BaRh2 [Fd-3m, cubic]
functional: MACE-MPA-0 (machine-learned potential)
longitudinal speed of sound in a polycrystal: 3.763 km/s
transverse speed of sound in a polycrystal: 1.768 km/s
elastic Debye temperature: 215.3 K
experimental value: Debye temperature = 178 K (calorimetric, T³ term of the low-temperature heat capacity)

HfSiO4 [F-43m, cubic], -2.25% biaxial strain in the (001) plane, other dimensions held
functional: PBE
energy relative to the unstrained cell: 18.14 meV/atom
mean in-plane stress, positive in tension: -5.547 GPa

MgZnO2 [Pmn21], +3% uniaxial strain along [001]
functional: PBE
longest distance from Zn to its first shell of neighbours: 2.031 Å
mean transverse strain: -0.866 %

CaMnPb2 [I-4m2, tetragonal], -1% biaxial strain in the (001) plane
functional: PBE
density of states within about 0.2 eV of the Fermi level: 0.667 states/eV per atom
largest spin moment on one atom: 3.669 μB
energy relative to the unstrained cell: 0.931 meV/atom
mean in-plane stress, positive in tension: -0.673 GPa

LiScS2 [R-3m, rhombohedral], -3% biaxial strain in the (0001) plane, other dimensions held
functional: PBEsol
mean distance to the nearest neighbour: 2.528 Å
shortest distance from Li to its first shell of neighbours: 2.543 Å
longest distance from Li to its first shell of neighbours: 2.543 Å

B2 AuMg [Pm-3m, cubic]
functional: PET-MAD-S 1.6 (machine-learned potential)
volume: 17.6 Å³ per atom
experimental value: volume = 17.31 Å³/atom (diffraction)

HfSn3S8 [C2/m, monoclinic], +0.5% biaxial strain in the (100) plane
functional: PBE+D3(BJ)
electron effective mass: 0.47 electron masses

ordered In0.5Ga0.5P0.5As0.5 [R3m, rhombohedral], +1.5% uniaxial strain along [0001], other dimensions held
functional: GFN1-xTB (tight binding)
remark: without LO-TO splitting
highest zone-center phonon: 306 cm⁻¹

HfZr3Si4 [Pm]
functional: PBEsol
density of states within about 0.2 eV of the Fermi level: 0.257 states/eV per atom

ordered GaTe0.5Se0.5 [P-6m2, hexagonal], at 3 GPa
functional: PBEsol+D3
volume: 25.1 Å³ per atom

HfZr2O6 [Immm, orthorhombic]
functional: LDA
formation energy: -3.90 eV per atom

ScGaN2 [P3m1], on the lattice of InGaN2
functional: PBE
bulk modulus: 119 GPa

hexagonal-diamond Ge [P63/mmc]
functional: LDA
lowest optical phonon at the zone centre (negative if imaginary): 53.94 cm⁻¹

Pb3ZrTi2O9 [Cm, monoclinic], -0.5% biaxial strain in the (001) plane
functional: PET-MAD-S 1.6 (machine-learned potential)
volume: 13.3 Å³ per atom

HfSTe, sheet, on the lattice of ReSTe
functional: PBE
mean distance to the nearest neighbour: 2.626 Å
height between the outermost atoms: 3.866 Å
mean distance from the Hf site to its 3 nearest neighbours: 2.460 Å

Cd3GeS4 [R3m]
functional: MS2
remark: doubtful: it includes the strain energy of another functional's geometry
formation energy: -0.46 eV per atom